Mg₂NaCsSb₂ in P4mm
functional: DFT (PBEsol)
cell volume per atom: 33.4 A^3/atom

B₅N₂P₂As in I4̄m2
functional: r2SCAN+rVV10
cell volume per atom: 9.6 A^3/atom

Al₈CoSc₂ in P4/mmm
functional: DFT (r2SCAN)
formation energy: -0.49 eV atom⁻¹

HgAg₂GeTe₄ in I4̄, (001) biaxial strain, ε = -1.5%
functional: r2SCAN+D3(BJ)+SOC
cell volume per atom: 31.4 A^3/atom

InAgZr₆ in Pm3̄
functional: DFT (LDA)
cell volume per atom: 20.5 A^3/atom

Cs2KInBr3Cl in Pm
functional: HLE16
orientationally averaged electronic relative permittivity εr,∞: 2.415
long-wavelength refractive index n∞ averaged over polarisation directions: 1.554

Sn₂Ag in Fm3̄m
functional: vdW-DF
remark: doubtful
density of electronic states g(E) within roughly 0.2 eV on either side of the Fermi level: 0.631 states/eV per atom
mean carrier speed at the Fermi energy: 9.483 10⁵ m/s

Nb3Al2 in P4/mbm
functional: hybrid DFT (HSE06)
remark: without LO-TO splitting
highest Γ-point phonon frequency: 481 cm^-1

1T-HfS₂ in P3̄m1, under uniaxial strain of -1.5% in the [112̄0] direction
functional: SOGGA11-X
computed bandgap energy: 3.39 eV
experiment: unstrained HfS2 (P-3m1): band gap 1.7 eV

Ga₄NiMn₃Lu₂ in C222
functional: MACE-MPA-0 (machine-learned potential)
remark: not the ground state
G_Hill: 27.40 GPa
Hill-averaged Young's modulus: 74.36 GPa
Poisson's ratio (Voigt–Reuss–Hill average): 0.357
polycrystalline longitudinal sound velocity: 3.847 km s⁻¹
polycrystalline transverse sound velocity: 1.813 km s⁻¹
θD from the mean sound velocity: 236.3 K

Sr₃STe₂ in P3̄m1
functional: DFT (PBEsol)
wavenumber of the lowest-lying optical phonon at the Brillouin zone centre (negative if imaginary): 67.39 cm^-1
orientationally averaged electronic relative permittivity εr,∞: 5.893
long-wavelength refractive index n∞ averaged over polarisation directions: 2.428
refractive index difference ne − no: -0.020

HgSnTeSe in Cm
functional: PET-MAD-S 1.6 (machine-learned potential)
cell volume per atom: 33.1 A^3/atom

GaIn₂NaBr₄ in P2/m
functional: GW (G0W0 from r2SCAN)
computed Eg (direct): 2.521 eV

Ag2HgGeS2Te2 in C2
functional: PBEsol+D3(BJ)
formation energy: -0.13 eV atom⁻¹

Sn₂AsTe in R3̄m
functional: WC
density of electronic states g(E) within roughly 0.2 eV on either side of the Fermi level: 0.566 states/eV per atom

wurtzite BP, (112̄0) biaxial strain, ε = +2.25%
functional: DFT (r2SCAN)
cell volume per atom: 12.2 A^3/atom
experiment: unstrained BP (F-43m): volume 11.68 Å³/atom (diffraction)

SrPtGa3 in I4mm
functional: LDA (VWN)
computed bandgap energy: 0.00 eV

SiSn in R3̄m
functional: DFT (r2SCAN)
remark: metallic, and in good metals electrons carry most of the heat; the lattice part leaves out scattering by electrons, so may be too high
wavenumber of the lowest-lying optical phonon at the Brillouin zone centre (negative if imaginary): 61.57 cm^-1
300 K lattice thermal conductivity (LTC) transverse to the c axis: 17.19 W/(m·K)

LaIrH6 in R-3m
functional: HISS
computed bandgap energy: 4.11 eV

N in P6₃/mmc, pressure: 1.5 GPa
functional: rVV10
remark: doubtful: two programs disagree under rVV10
cell volume per atom: 16.5 A^3/atom

La2InGa3Al4 in Amm2, +1.6% uniaxial strain along [001]
functional: PBEsol+SOC
density of electronic states g(E) within roughly 0.2 eV on either side of the Fermi level: 0.507 states/eV per atom

PbBrI in R3̄m, pressure: 2 GPa
functional: HSE06+D3
remark: without LO-TO splitting
highest Γ-point phonon frequency: 145 cm^-1

rock-salt ZrN in Fm3̄m, (111) biaxial strain, ε = -0.8%
functional: DFT (r2SCAN)
remark: without LO-TO splitting
highest Γ-point phonon frequency: 497 cm^-1

Ga₂CoSe₄ in I4̄2m, in the unit cell of MnGa₂Se₄
functional: DFT (PBEsol)
mean nearest-neighbor separation: 2.388 angstrom
Co-site bond length averaged over the 4 nearest neighbours: 2.364 angstrom